Benchmark for C4H4O3N2 (P-1)

Volume. Calculations give 8.653 Å³/atom with CHGNet 0.3.0+D3(BJ) (machine-learned potential), 8.925 Å³/atom with HSE06+D3, 8.753 Å³/atom with r²SCAN+D3(BJ), 8.895 Å³/atom with rVV10, 8.805 Å³/atom with r²SCAN+D4 and 8.62 Å³/atom with r²SCAN+rVV10. Measurements give 9.08 Å³/atom (150 K, diffraction).